formula; symmetry; system; measured; method; remark; result
Fe3CoSn4; Im-3m, cubic; -; -; WC; not the ground state; "density of states within about 0.4 eV of the Fermi energy 0.899 states/eV per atom; spin polarization near the Fermi level 11.48 %; maximum spin magnetic moment on a single atom 0.536 Bohr magnetons; magnetocrystalline anisotropy energy (MAE, easy axis positive) 0.000 meV atom⁻¹; E_MCA/V (easy axis positive) 0.000 MJ/m³; orbital magnetic moment of the most magnetic element 0.016 Bohr magnetons"
Mg4Pd3In; P4/mmm, tetragonal; -; -; r²SCAN+SOC; -; density of states within about 0.4 eV of the Fermi energy 0.331 states/eV per atom
BaCoGa2; P2_1/m, monoclinic; -; -; r2SCAN; -; density of states within about 0.4 eV of the Fermi energy 0.743 states/eV per atom
Mg2Ru2P; C2/m, monoclinic; point defect O(i)^{×}, 30-atom cell; -; HSE06; -; density of states within about 0.4 eV of the Fermi energy 0.251 states/eV per atom
romarchite (SnO); -; point defect Br(O), 1 in 16; -; optB86b-vdW; -; density of states within about 0.4 eV of the Fermi energy 0.119 states/eV per atom
HfTaFe4; F-43m, cubic; point defect V(Ta)^{×}, 24-atom cell; -; r2SCAN; -; "density of states within about 0.4 eV of the Fermi energy 0.615 states/eV per atom; spin polarization near the Fermi level -4.57 %; maximum spin magnetic moment on a single atom 2.471 Bohr magnetons"
Fe3Ge; Fm-3m, cubic; -; Fe3Ge (Pm-3m): ordered moment = 2.2 μB (for Fe, by magnetisation measurements); LDA; -; "density of states within about 0.4 eV of the Fermi energy 1.062 states/eV per atom; spin polarization near the Fermi level 13.68 %; maximum spin magnetic moment on a single atom 2.384 Bohr magnetons"
Sr2IrGaO6; C2/m; -; -; r2SCAN; -; "density of states within about 0.4 eV of the Fermi energy 0.315 states/eV per atom; spin polarization near the Fermi level -79.27 %; maximum spin magnetic moment on a single atom 0.926 Bohr magnetons"
ZrCo2Zn; Fm-3m, cubic; point defect Co(Zr)^{×}, 32-atom cell; -; MVS; -; "density of states within about 0.4 eV of the Fermi energy 0.832 states/eV per atom; spin polarization near the Fermi level -27.07 %; net spin magnetisation per cell 9.915 Bohr magnetons; maximum spin magnetic moment on a single atom 2.148 Bohr magnetons"
Sc5SiS5; C2/m, monoclinic; -; -; PBEsol; -; density of states within about 0.4 eV of the Fermi energy 0.211 states/eV per atom
InAl5P3As3; P3m1, trigonal; point defect V(P)^{×} (site 2 of 3), 36-atom cell; -; BEEF-vdW; -; density of states within about 0.4 eV of the Fermi energy 0.217 states/eV per atom
Eu2Sn2O7; Fd-3m, cubic; -; -; r2SCAN; -; "density of states within about 0.4 eV of the Fermi energy 0.194 states/eV per atom; spin polarization near the Fermi level 98.03 %; maximum spin magnetic moment on a single atom 6.053 Bohr magnetons"